First-principles data

DFT-r2SCAN run on La3N3O4Ti2 (I-4m2, no. 119), -1.5% [001] uniaxial strain finished: mean electron effective mass = 0.48 m_e
DFT-PBEsol run on BiLiSe3 (R-3c, no. 167) finished: density = 6.251 g/cm³, mean distance to the nearest neighbour = 2.529 Å, lattice constant a = 7.702 Å, lattice constant c = 14.05 Å, mean distance from the Se site to its 3 nearest neighbours = 2.735 Å
DFT-PBE run on Ga2O5Ti (C2/c, no. 15), -0.8% [010] uniaxial strain finished: volume = 11 Å³/atom
rev-vdW-DF2 run on Ge2SbScSe5 (P3m1, no. 156), +3% [1-100] uniaxial strain finished: volume = 25 Å³/atom
DFT (LDA) run on Bi2O2Se (I4/mmm, no. 139), +1.5% shear, axes [100] and [001] finished: theoretical band gap = 0.3 eV
DFT-PBE run on InO3Sc (R3c, no. 161) finished: lowest optical phonon at the zone centre (negative if imaginary) = 133.5 cm⁻¹
SevenNet-0 (machine-learned potential) run on AlLa3O6 (P3m1, no. 156) finished: volume = 15 Å³/atom
DFT-r2SCAN run on MoN6Ti5 (C2/m, no. 12) finished: volume = 10 Å³/atom
PBEsol+U run on Br3ClCr2I2, two-dimensional structure finished: net magnetic moment = 0.8 μB/atom
DFT-PBE run on PtSi (P63mc) finished: volume = 20 Å³/atom; vs measured: PtSi (Pnma): volume = 14.95 Å³/atom (diffraction)
DFT-PBE run on β-GeTe finished: volume = 27 Å³/atom; vs measured: volume = 27.27 Å³/atom (diffraction)
DFT-PBE run on AsCu2PPb (P4mm, no. 99), P = 2 GPa finished: lattice constant a = 3.744 Å, lattice constant c = 7.374 Å, density = 7.071 g/cm³, mean distance to the nearest neighbour = 2.516 Å, shortest distance from P to its first shell of neighbours = 2.393 Å, longest distance from P to its first shell of neighbours = 2.393 Å
DFT-PBEsol run on GeN2Zn (R-3m, no. 166), +1% isotropic strain within the (10-10) plane finished: lattice constant a = 2.952 Å, lattice constant c = 15.22 Å, density = 7.145 g/cm³, mean distance to the nearest neighbour = 2.069 Å, shortest distance from N to its first shell of neighbours = 2.026 Å, longest distance from N to its first shell of neighbours = 2.244 Å
SevenNet-0 (machine-learned potential) run on Mg3SSeTe (P3m1, no. 156) finished: bulk modulus = 43 GPa
DFT-PBEsol run on Pb2SnSe3 (P-3m1) finished: elastic constant C44 = 48.77 GPa, Poisson's ratio (Hill average) = 0.257, longitudinal speed of sound in a polycrystal = 3.572 km/s, transverse speed of sound in a polycrystal = 2.042 km/s, elastic Debye temperature = 221.4 K
HSE06@PBE run on AlGaIn4P6 (Cm, no. 8), +3.38% shear, axes [001] and [010] finished: theoretical band gap = 1.7 eV
DFT-PBEsol run on MgO3Zn2 (P3m1, no. 156) finished: theoretical band gap = 1.1 eV; vs measured: MgO3Zn2 (alloy, P63mc): band gap = 3.99 eV (film, optical transmission)
DFT-PBE run on rock-salt NaCl (Fm-3m) finished: theoretical smallest direct gap = 4.981 eV; vs measured: band gap = 8.5 eV (rock-salt, approximate)
RPBE+D3 run on In2O3 (R3m) finished: formation energy = -1.4 eV/atom; vs measured: In2O3 (Ia-3): formation enthalpy = -934.5 kJ/mol
DFT-PBEsol run on Hf3Ta2 (P3m1) finished: density = 14.95 g/cm³, mean distance to the nearest neighbour = 3.023 Å, lattice constant a = 3.030 Å, lattice constant c = 25.07 Å, mean distance from the Hf site to its 12 nearest neighbours = 3.054 Å
DFT-PBEsol run on Hf5CuSn3 (P63/mcm) finished: volume = 20 Å³/atom
DFT-PBE run on Cu4In3Sn (Pmm2, no. 25), +2.4% [001] uniaxial strain finished: volume = 18 Å³/atom
DFT-PBE run on SrTiO3 (I4/mcm), on the lattice of SrZrO3 (remark: doubtful) finished: hole mass (harmonic mean over directions) = 1.352 m_e
MACE-MPA-0 (machine-learned potential) run on F6Rb3Y (I4/mmm, no. 139) finished: volume = 25 Å³/atom; vs measured: volume = 20.16 Å³/atom (diffraction)
PET-OMAD-S (machine-learned potential) run on C5Si4Sn (Cm, no. 8), +1% [010] uniaxial strain finished: volume = 11 Å³/atom
revTPSS run on SnSi3O8 (P3m1) finished: hole mass (harmonic mean over directions) = 2.101 m_e
PET-OMAD-S+D3(BJ) (machine-learned potential) run on BaO6PbTi2 (Amm2, no. 38), -1.5% isotropic strain within the (001) plane finished: energy relative to the unstrained cell = 6.160 meV/atom, mean in-plane stress, positive in tension = -5.527 GPa
DFT-PBEsol run on Ge2WCrTe6, sheet, +1.2% biaxial strain in its plane (remark: doubtful) finished: density of states within about 0.2 eV of the Fermi level = 0.467 states/eV per atom, spin polarisation near the Fermi level = 45.83 %, energy relative to the unstrained cell = -13.69 meV/atom
DFT-r2SCAN run on Si (C2/m, no. 12) finished: shear modulus (Hill average) = 58.88 GPa, Young's modulus (Hill average) = 144.4 GPa, Poisson's ratio (Hill average) = 0.226, Vickers hardness (empirical estimate) = 8.890 GPa, longitudinal speed of sound in a polycrystal = 8.660 km/s; vs measured: Si (Fd-3m): shear modulus = 66.6 GPa (isotropic aggregate from single-crystal elastic data), Young's modulus = 163 GPa (single crystal, listed for {111} crack plane), Poisson's ratio = 0.27 (single crystal, in (100) plane), microindentation hardness = 1150 kgf/mm²; Si (diamond structure, Fd-3m): longitudinal speed of sound = 8433 m/s
PBE+D3(BJ) run on 2H-Se2W, P = 1.5 GPa finished: change in volume = -2.603 %
DFT-HSE06 run on SSe3SnTi, two-dimensional structure, uniaxial ε = +2% along the shortest lattice translation finished: work function = 6.1 eV
DFT-r2SCAN run on Ge3O8Si (P2/m, no. 10), -1% isotropic strain within the (100) plane finished: hole mass (harmonic mean over directions) = 1.310 m_e, energy relative to the unstrained cell = 2.873 meV/atom, mean in-plane stress, positive in tension = -4.742 GPa